DFT results

- Al₄Ca₂CuPd (space group Amm2, orthorhombic): DFT (r2SCAN) atomic volume 20 A^3/atom
- wurtzite AlAs: DFT (r2SCAN) E_form -0.6 eV atom⁻¹ [experiment: AlAs (F-43m): formation enthalpy = -0.60279 eV/atom (298.15 K)]
- 4H-SZn, +6.75% shear strain between [1-100] and [11-20]: DFT (r2SCAN) lowest zone-center optical phonon frequency (negative if imaginary) 54.90 1/cm, mean high-frequency relative permittivity 5.436, isotropically averaged refractive index n(λ → ∞) 2.331 [experiment: unstrained SZn (SZn type): electronic permittivity = 5.07; unstrained SZn (phase not stated): refractive index = 2.356 (298 K)]
- IrRu₃ (space group P6₃/mmc, hexagonal): DFT (r2SCAN) single-crystal elastic constant C33 720.6 GPa, single-crystal elastic constant C44 178.0 GPa, highest zone-center phonon frequency of the computed cell 249.7 1/cm, mixing energy relative to Ru and Ir in the P63/mmc structure -81.15 meV/atom, Poisson's ratio (Hill) 0.255, speed of sound (longitudinal, polycrystalline) 6.470 km s⁻¹
- Bi₂CdRb₂Zn (space group P-6m2, hexagonal): BEEF-vdW E_form -0.3 eV atom⁻¹
- MgPb₄S₅ (space group R-3m, rhombohedral), at 0.5 GPa: AM05 atomic volume 24 A^3/atom
- AsCdP (space group I2₁2₁2₁, orthorhombic): hybrid DFT (HSE06) calculated VBM–CBM gap 1.2 eV
- AuLiCu2 (space group P4/mmm): LAK atomic volume 14 A^3/atom
- In5N4P (space group R3m): rev-vdW-DF2 density of states N(E) averaged over approximately EF ± 0.2 eV 0.064 states/eV per atom
- AlAs₃In₃P (space group R3m, rhombohedral), +3% uniaxial strain along [1-100]: HISS atomic volume 26 A^3/atom
- Ba₂O₆SnTa (space group P4/mmm, tetragonal), +1.5% uniaxial strain along [110]: TM density of states N(E) averaged over approximately EF ± 0.2 eV 0.105 states/eV per atom, E(ε) − E(0) 1.937 meV/atom, applied uniaxial stress (σ > 0 for tension) 3.113 GPa
- Cl₆MoNa (space group R-3, rhombohedral), +3% uniaxial strain along [0001], other dimensions held: DFT-PBEsol magnetic moment 0.1 μB per atom
- Ti2VSn (space group Ama2): DFT (r2SCAN) density of states N(E) averaged over approximately EF ± 0.2 eV 1.486 states/eV per atom
- Al₂LaO₆Y (space group R-3, rhombohedral): DFT-PBEsol incompressibility 144 GPa
- LaYCu4 (space group F-43m), on the lattice of LaYRu4: PBEsol+SOC calculated VBM–CBM gap 0.0 eV
- OPt₄S₂SeTe₄ (space group Cm, monoclinic): DFT-PBEsol (remark: doubtful: it includes the strain energy of another functional's geometry) E_form -0.3 eV atom⁻¹
- Al₂Au₂Se₃Te (space group C2, monoclinic): DFT (LDA) calculated VBM–CBM gap 1.0 eV
- NbMo3 (space group Immm): hybrid DFT (HSE06) E_form -0.1 eV atom⁻¹
- C₂CuGaHf₄ (space group P-6m2, hexagonal): DFT-PBEsol lowest zone-center optical phonon frequency (negative if imaginary) 37.06 1/cm
- GeSi3O8 (space group C2/m): HLE17 calculated VBM–CBM gap 4.3 eV
- NaLiCuPS4 (space group I-4): DFT (r2SCAN) atomic volume 20 A^3/atom
- Ag₂SnTe₄Zn (space group I-4, tetragonal), +2.25% biaxial strain in the (001) plane, other dimensions held: DFT (LDA) lowest zone-center optical phonon frequency (negative if imaginary) 36.71 1/cm
- rock-salt CdS (space group Fm-3m), -0.5% uniaxial strain along [111]: MACE-MPA-0 (machine-learned potential) atomic volume 21 A^3/atom [experiment: unstrained CdS (F-43m): volume = 24.81 Å³/atom (diffraction)]
- Br₅Cs₂ITh (space group I4mm, tetragonal), +1.6% uniaxial strain along [100]: DFT-PBEsol (remark: without LO-TO splitting) top zone-centre optical mode 189 1/cm